DFT results

Task: estimate the r2SCAN-L result for Hf2TiC2 [R-3m].
Answer: average volume per atom 13.9 Å3/atom

Q: What does DFT (r2SCAN) give for Ba2Au2Zn [Immm]?
A: The average volume per atom is 29.8 Å3/atom.

Task: estimate the hybrid DFT (HSE06) result for Sr3P2 [C2/m].
Answer: average volume per atom 32.6 Å3/atom

Q: What does DFT (r2SCAN) give for Ta2SiC [Immm]?
A: The average volume per atom is 14.6 Å3/atom.

Task: estimate the PBEsol+U result for K2VMnF6 [Fm-3m].
Answer: average volume per atom 14.5 Å3/atom

Q: What does r2SCAN+D3(BJ) give for HgGaBr4 [P-1] (at 4.5 GPa)?
A: The average volume per atom is 26.0 Å3/atom.

Q: What does r2SCAN+D3(BJ)-ATM give for LuZrZn6 [P-6m2]?
A: The average volume per atom is 16.3 Å3/atom.

Q: What does CAM-B3LYP give for InGa2BSb3P [Cm] (+2% biaxial strain in the (010) plane) (remark: doubtful: the cell isn't fully relaxed)?
A: The average volume per atom is 26.0 Å3/atom.

Q: What does PET-MAD-S 1.6 (machine-learned potential) give for In4P3Sb [Pmm2]?
A: The average volume per atom is 27.8 Å3/atom.

Experiment gives unstrained BiVO4 (I41/amd) a volume of 14.63 Å³/atom (diffraction).
Q: What does revTPSS give for tetragonal zircon BiVO4 [I41/amd] (+1.6% biaxial strain in the (001) plane)?
A: The average volume per atom is 14.8 Å3/atom.

Q: What does DFT (r2SCAN) give for ScPtF6 [P-1]?
A: The average volume per atom is 13.9 Å3/atom.

Task: estimate the DFT (PBEsol) result for Si3MoRu2 [P4/mmm].
Answer: average volume per atom 12.8 Å3/atom

Task: estimate the DFT (PBEsol) result for PtPd2Li [P4/mmm].
Answer: average volume per atom 13.9 Å3/atom

Task: estimate the DFT (r2SCAN) result for Cs3Au2Br [Immm] (at 4 GPa).
Answer: average volume per atom 36.8 Å3/atom

Q: What does DFT (PBEsol) give for MoNi2Al3 [P4/mmm]?
A: The average volume per atom is 12.8 Å3/atom.

Q: What does DFT (PBEsol) give for TaNbC [Fmmm]?
A: The average volume per atom is 12.7 Å3/atom.

Task: estimate the hybrid DFT (HSE06) result for YNiB2 [Amm2] (at 2 GPa).
Answer: average volume per atom 13.4 Å3/atom

When BaSiN2 (Cmce) is measured, the volume is 15.09 Å³/atom (150 K, diffraction).
Task: estimate the SOGGA result for BaSiN2 [I-42d].
Answer: average volume per atom 14.1 Å3/atom

Task: estimate the rVV10 result for Ca2Pd3In [R-3m].
Answer: average volume per atom 21.1 Å3/atom

Task: estimate the DFT-LDA result for CuAg2In [I4/mmm].
Answer: average volume per atom 15.8 Å3/atom

Q: What does HISS give for BaScLiSSe2 [Cmcm]?
A: The average volume per atom is 23.3 Å3/atom.

Task: estimate the DFT (r2SCAN) result for In2SSe2 [C2/m].
Answer: average volume per atom 25.6 Å3/atom

Task: estimate the DFT (PBEsol) result for Li2MgHgAs2 [P-4m2].
Answer: average volume per atom 20.0 Å3/atom

Task: estimate the DFT (PBEsol) result for In2GaP2As [I-4m2].
Answer: average volume per atom 24.4 Å3/atom